DFT results

spinel In2CdO4 [Fd-3m, No. 227], biaxially strained by +2% in the (110) plane by vdW-DF-cx => volume 14.6 Å³/atom [lab value: unstrained In2CdO4 (Fd-3m): volume = 13.75 Å³/atom (diffraction)]
TiNb2CN2 [P-3m1] by PET-OMAD-S (machine-learned potential) => volume 10.3 Å³/atom